{"compound": "beta-stannous selenide", "method": "HSE06@PBE", "remark": "doubtful: the k-points may have missed a band edge, or a crossing of bands", "calculated energy band gap [eV]": 0.62, "experiment": "SnSe (orthorhombic, Pnma): band gap = 0.9 eV"}
{"compound": "GaScInN3", "space_group": "P3m1, trigonal", "method": "HSE06", "calculated energy band gap [eV]": 2.60}
{"compound": "rock-salt cadmium monosulfide", "system": "starting from the Pmmn structure", "method": "HSE06", "calculated energy band gap [eV]": 1.23, "experiment": "CdS (P63mc): band gap = 2.4 eV (295 K)"}
{"compound": "ordered ScGa0.5Al0.5O3", "space_group": "P-6m2, hexagonal", "system": "(0001) biaxial strain, ε_∥ = -3%, ε_⊥ = 0", "method": "HSE06", "calculated energy band gap [eV]": 5.67}
{"compound": "cubic Laves phase yttrium dialuminide", "method": "revPBE", "calculated energy band gap [eV]": 0.00, "experiment": "band gap = 0 eV (a metal, no gap)"}
{"compound": "Pb2SnS2Se", "space_group": "I4mm, tetragonal", "system": "+1.5% uniaxial strain parallel to [100]", "method": "optB88-vdW", "calculated energy band gap [eV]": 0.00}
{"compound": "Pt2Pd3Ge2Si3", "space_group": "P3m1, trigonal", "method": "MS2", "calculated energy band gap [eV]": 0.00}
{"compound": "Cs6NiCdO2", "space_group": "P-6m2, hexagonal", "system": "(10-10) biaxial strain, ε_∥ = -1.5%, ε_⊥ = 0", "method": "PBE", "calculated energy band gap [eV]": 0.00}